HfTaCSn [P3m1]
functional: SevenNet-l3i5 (machine-learned potential)
ΔHf: 0.48 eV/atom

silver plumbite [C2/c, #15]
functional: GLLB-SC
calculated Eg (direct): 3.183 eV

zinc-blende SiGe, -0.75% biaxial strain in the (001) plane
functional: GFN1-xTB (tight binding)
remark: without LO-TO splitting
ω_max(Γ): 338 1/cm
experiment: Si0.5Ge0.5 (diamond-type random alloy, Fd-3m): highest zone-centre phonon 490 cm⁻¹ (film, 300 K, Raman scattering)

TaSTe [F-43m, #216]
functional: DFT (PBE)
ρ_calc: 7.528 g/cc
average nearest-neighbour interatomic distance: 2.596 angstrom
cell parameter a: 10.63 angstrom
average Ta-site bond length (3 nearest neighbors): 2.429 angstrom

CuInTe2 [C2/m], -1% biaxial strain in the (100) plane
functional: LDA (VWN)
calculated VBM–CBM gap: 0.00 eV
experiment: unstrained CuInTe2 (chalcopyrite, I-42d): band gap 0.95 eV (298 K)

HfZr2O6 [I4/mmm, #139], at 3 GPa
functional: DFT (r2SCAN)
ΔV/V: -1.100 %

AlVC2 [P3m1]
functional: DFT (PBEsol)
remark: doubtful
ΔHf: 0.20 eV/atom

AlZn [R-3m, #166]
functional: PBE+D3
remark: doubtful: the result may have an error that comes from the set-up or the analysis; without LO-TO splitting
ω_max(Γ): 284 1/cm

Sn3HfS6Se2 [Cm, #8]
functional: DFT (PBEsol)
average Hf-site bond length (6 nearest neighbors): 2.578 angstrom

MgZnO2 [Pmn21], +1.6% biaxial strain in the (001) plane
functional: GW (G0W0@PBE)
calculated VBM–CBM gap: 3.42 eV
experiment: Mg0.5Zn0.5O (alloy): band gap 4.5 eV (film)

ZnPt [P6_3/mmc, #194], on the lattice of PtSn
functional: DFT (LDA)
mean Fermi speed: 4.287 10⁵ m/s

CoPtFe6 [P4/mmm, #123], -3% biaxial strain in the (110) plane
functional: DFT (PBEsol)
net magnetic moment μ: 2.23 μ_B/atom

Al8P7As [R3m], +0.75% biaxial strain in the (0001) plane
functional: DFT (PBE)
strain perpendicular to the (0001) plane: -0.377 %

ZnTe [F-43m], -1% biaxial strain in the (110) plane
functional: DFT (LDA)
cell volume per atom: 27.0 Å³/atom
experiment: unstrained ZnTe (F-43m): volume 28.08 Å³/atom (diffraction)

Sc2Cl3Br3 [Pm, #6]
functional: DFT (PBEsol)
remark: doubtful
reciprocal of the direction-averaged inverse hole effective mass: 0.737 m0

B4As3Sb [Cm], -2% biaxial strain in the (001) plane
functional: AM05
cell volume per atom: 14.4 Å³/atom